Calculated properties

PBE run on Sr3NbTi2O9 (space group P4/mmm), Sc substituting for Sr (site 1 of 2), 1 in 6 (remark: doubtful: the average over energy may be far from the value at the Fermi level itself, and can even change the other way) finished: density of states within about 0.4 eV of the Fermi level = 0.286 states/eV per atom
EAM (force field) run on TaW₂Mo₂ (100) (space group No. 12), 12.9-Å-thick slab finished: surface energy = 2.92 J/m²
PET-MAD-S 1.6 (machine-learned potential) run on AuCuIn₈ (010) (space group No. 21), 11.9-Å-thick slab finished: surface energy = 0.52 J/m²
PBE run on NaLi2Bi3S6 (space group C2/m) finished: mean distance from Na to its 6 nearest neighbours = 2.868 Å, mean distance from Li to its 6 nearest neighbours = 2.794 Å
GLLB-SC run on Ge₃Sn₃N₈ (space group No. 5) finished: calculated band gap = 1.40 eV
HSE06@PBE run on BiYO₃ (space group No. 156) finished: calculated smallest direct gap = 3.537 eV [experimental value: BiYO3 (defective fluorite-type cubic, Fm-3m): smallest direct gap 3.6 eV (film, spectroscopic ellipsometry and optical transmission)]
PBE run on HgPb2SnS4 (space group P2/m) finished: volume = 25.3 Å³ per atom
HSE06@PBE run on L-SbOF finished: calculated widest gap near the Fermi level = 4.237 eV, calculated gap between filled and empty levels = 4.237 eV
PBEsol run on WMoGeSi3 (space group Amm2) (remark: doubtful) finished: density of states within about 0.2 eV of the Fermi level = 0.113 states/eV per atom
WC run on LiFeAs (space group No. 129) finished: density of states within about 0.4 eV of the Fermi level = 0.662 states/eV per atom, spin polarisation near the Fermi level = -25.14 %, largest spin moment on one atom = 0.313 μB
PBE run on CdZn, (11-20) film, about 9 Å thick (remark: doubtful) finished: density of states within about 0.2 eV of the Fermi level = 0.410 states/eV per atom
LAK run on monoclinic HfO2 (space group P21/c), (010) surface, 5.2 Å film (remark: doubtful: it includes the strain energy of another functional's geometry) finished: surface energy = 2.89 J/m²
MACE-MPA-0+D3(BJ) (machine-learned potential) run on ThSiO4 (space group I41/amd), neutral Th vacancy, 36-atom cell, from the pure elements finished: defect formation energy = 18.96 eV
r2SCAN run on YAlSi (100) (space group No. 63), 4.0-Å-thick slab finished: density of states within about 0.2 eV of the Fermi level = 0.456 states/eV per atom
PBE run on Sn₇Ge (space group No. 215) finished: volume = 35.1 Å³ per atom
r2SCAN+D3(BJ) run on ZnIn2S4 (space group P63mc) finished: lattice constant a = 3.873 Å, lattice constant c = 24.44 Å [experimental value: a = 3.85, c = 24.68 Å (polytype IIb, 300 K)]
PBEsol run on TiCuAl₄ (space group No. 139), Pb_Al center, 1-in-16 replacement finished: substitution energy = -0.16 eV
r2SCAN run on HfTa₂Si₆ (space group No. 21), neutral Ta_Hf center, 36-atom simulation cell finished: density of states within about 0.4 eV of the Fermi level = 0.247 states/eV per atom
CHGNet 0.3.0 (machine-learned potential) run on HfWO₄ (space group No. 65) finished: lowest optical phonon at the zone centre (negative if imaginary) = -386.5 cm⁻¹
B3LYP run on tetragonal ZrO₂, neutral Zrᵢ center, 48-atom simulation cell finished: calculated widest gap near the Fermi level = 3.054 eV, calculated gap between filled and empty levels = 2.391 eV [experimental value: undoped ZrO2 (tetragonal, P42/nmc): band gap 5.8 eV]
EAM (force field) run on Fe₃Co (010) (space group No. 65), 4.0-Å-thick slab finished: surface energy = 1.61 J/m²
PET-OMAD-S (machine-learned potential) run on GeCSi4 (space group C2221) finished: shear modulus (Hill average) = 71.98 GPa, Young's modulus (Hill average) = 177.6 GPa, highest zone-centre vibration of the computed cell = 690.6 cm⁻¹, Poisson's ratio (Hill average) = 0.234, Vickers hardness (empirical estimate) = 10.87 GPa, longitudinal speed of sound in a polycrystal = 7.868 km/s
PBEsol run on MnFeNi₂ (space group No. 123) (remark: doubtful: it includes the strain energy of another functional's geometry) finished: energy of formation = 0.04 eV per atom
optB88-vdW run on Ge₄H, nanosheet, outermost H replaced by F finished: electron affinity = 7.24 eV
rev-vdW-DF2 run on SnGeSb₄Te₈ (space group No. 12), nanosheet, number of layers: 2 finished: ionization potential = 4.81 eV
PBEsol run on Os₃RuP₈ (space group No. 12) (remark: doubtful) finished: mean electronic relative permittivity = 18.30, long-wavelength refractive index (mean over directions) = 4.278
PBEsol run on TiMo₃N₄ (space group No. 187) finished: lattice constant a = 2.827 Å, lattice constant c = 11.22 Å, density = 8.379 g/cm³, mean distance to the nearest neighbour = 2.131 Å, mean distance from N to its 6 nearest neighbours = 2.152 Å
LDA run on Sc₂GaN₃ (001) (space group No. 139), 6.6-Å-thick slab (remark: doubtful: it includes the strain energy of another functional's geometry) finished: surface energy = 1.27 J/m²
PBEsol run on CoRu (001) (space group No. 63), 11.7-Å-thick slab finished: work function = 5.15 eV
LDA run on AgP₂SbSe₆ (space group No. 5), nanosheet, layer count 1 finished: calculated smallest direct gap = 1.361 eV
PBEsol run on Ag₃ClF₂ (space group No. 139) finished: density = 6.661 g/cm³, mean distance to the nearest neighbour = 2.315 Å, lattice constant a = 3.715 Å, lattice constant c = 14.35 Å, mean distance from F to its 6 nearest neighbours = 2.526 Å, mean distance from Cl to its 6 nearest neighbours = 2.596 Å
PBE+D4 run on epsilon-Cu₃Sb (space group No. 59) (remark: doubtful: it includes the strain energy of another functional's geometry) finished: energy of formation = 0.07 eV per atom [experimental value: Cu3Sb (phase not stated): formation enthalpy -2.5 kcal/mol (298 K)]